First-principles data

Formula	Symmetry	System	Functional	Remark	Result	experiment
MoW$_2$N$_3$	R32, rhombohedral	chlorine atom occupying a nitrogen lattice site ($\mathrm{Cl_{N}}$), site fraction 1/12	PBE	-	substitution energy 4.41 eV	-
α-quartz silica	P3$_1$21, trigonal	nitrogen atom occupying an oxygen lattice site ($\mathrm{N_{O}}$), site fraction 1/18	PBE	-	lattice constant a 5.040 Å; lattice constant c 5.519 Å; mean distance from the doped site to its 2 nearest neighbours 1.707 Å; change in volume per atom 1.046 %	-
AgInSn	Amm2, orthorhombic	(010) surface plane, slab thickness = 8.7 Å	PBE	doubtful: it includes the strain energy of another functional's geometry	surface energy 0.47 J/m²	-
hexagonal gadolinium oxide	P$\bar{3}$m1, trigonal	(0001) surface plane, slab thickness = 17.5 Å	HSE06+D3(BJ)	-	calculated band gap 5.28 eV	bulk Gd2O3 (Ia-3): band gap = 5.4 eV (at an unstated temperature)
Bi$_3$SbTe$_6$	-	ultrathin sheet	HSE06@PBE	-	calculated widest gap near the Fermi level 1.237 eV; calculated gap between filled and empty levels 1.237 eV	-
RuPd$_4$AlI$_2$	I4/mmm, tetragonal	ultrathin sheet, 1-layer	LDA	-	density of states within about 0.2 eV of the Fermi level 0.902 states/eV per atom	-
demicheleite-(Cl) (BiSCl)	Pnma	As substituting for S, 1 in 8	PBE+D3	doubtful: the moment doesn't fit the electron count, so bands are partly filled on this k-mesh	net spin moment of the cell 0.691 μB; largest spin moment on one atom 0.291 μB	-
Zn$_3$TeO$_6$ (zinc orthotellurate)	R3, rhombohedral	-	HSE06+D3(BJ)	-	calculated widest gap near the Fermi level 3.243 eV; calculated gap between filled and empty levels 3.243 eV	-
PbAs$_2$Se$_2$Te$_2$	R$\bar{3}$m, rhombohedral	ultrathin sheet, 2 monolayers	rVV10	-	electron effective mass 0.08 electron masses	-
ordered WS$_{0.25}$Se$_{1.75}$	P3m1, trigonal	neutral hydrogen interstitial ($\mathrm{H_{i}}$), 36-atom cell, μ$_i$ = μ$_i$(pure element)	PET-OMat-S+D3(BJ) (machine-learned potential)	-	formation energy 0.47 eV	-
ordered NiGe$_{0.5}$Si$_{0.5}$	P2$_1$, monoclinic	(100) surface plane, slab thickness = 9.3 Å	PBE	-	mean distance to the nearest neighbour 2.354 Å; distance between the film's outermost nuclei 8.193 Å; shortest distance between two atoms 2.270 Å	-
ordered MoS$_{1.5}$Se$_{0.5}$	P3m1, trigonal	neutral molybdenum on the sulfur site ($\mathrm{Mo_{S}}$) (site 3 of 3), simulation box of 24 atoms	PBEsol	doubtful	net spin moment of the cell 2 μB; largest spin moment on one atom 1.357 μB	-
Pb$_2$TiSnO$_6$	Amm2, orthorhombic	neutral oxygen vacancy ($\mathrm{V_{O}}$) (site 2 of 5), simulation box of 30 atoms	HSE06	-	calculated widest gap near the Fermi level 3.057 eV; calculated gap between filled and empty levels 3.057 eV	-
Sn$_2$SiGeO$_8$	Pm, monoclinic	-	PBEsol+D3	-	hole mass (harmonic mean over directions) 1.611 m_e	-
rock-salt MnO	Fm-3m	(110) surface, 7.9 Å film	PBE	not the ground state	density of states within about 0.2 eV of the Fermi level 0.470 states/eV per atom; spin polarisation near the Fermi level 25.44 %; largest spin moment on one atom 4.356 μB	-
In3GaSe4	Cm	sheet, 1 layer	HSE06@PBE	-	calculated smallest direct gap 2.382 eV	-
HfZr4Se10	R-3m	-	PET-MAD-S 1.6 (machine-learned potential)	-	volume 22.3 Å³ per atom	-
MoAl$_5$	C2/c, monoclinic	-	r2SCAN+SOC	-	density of states within about 0.4 eV of the Fermi level 0.234 states/eV per atom	-
ordered Mg$_{0.5}$Cd$_{0.5}$Se	P6$_3$mc, hexagonal	(10$\bar{1}$0) surface plane, slab thickness = 3.7 Å	HSE06@PBE	-	electron affinity 3.39 eV	-
YLuSe2F2	R-3m	neutral Lu vacancy, 24-atom cell, from the pure elements	PET-MAD-S 1.6 (machine-learned potential)	-	formation energy 8.47 eV	-
hexagonal chromium disilicide	-	(0001) surface plane, slab thickness = 8.5 Å	PBEsol	doubtful	work function 4.36 eV	CrSi2 (P6222): work function = 3.7 eV
AgCu$_5$Sn$_2$	Amm2, orthorhombic	gold atom occupying a copper lattice site ($\mathrm{Au_{Cu}}$) (site 1 of 3), 5% Au substitution	PBEsol	-	density of states within about 0.4 eV of the Fermi level 0.261 states/eV per atom	-
InBPSb	P3m1, trigonal	(11$\bar{2}$0) surface plane, slab thickness = 3.9 Å	PBE0@PBE	-	calculated smallest direct gap 2.170 eV	-
CuAu-ordered AgInSe2	P-4m2	-	PBEsol	-	lattice constant a 4.208 Å; lattice constant c 6.158 Å; density 5.796 g/cm³; mean distance to the nearest neighbour 2.602 Å; mean distance from Se to its 4 nearest neighbours 2.607 Å	AgInSe2 (chalcopyrite, I-42d): density = 5.81 g/cm³ (X-ray)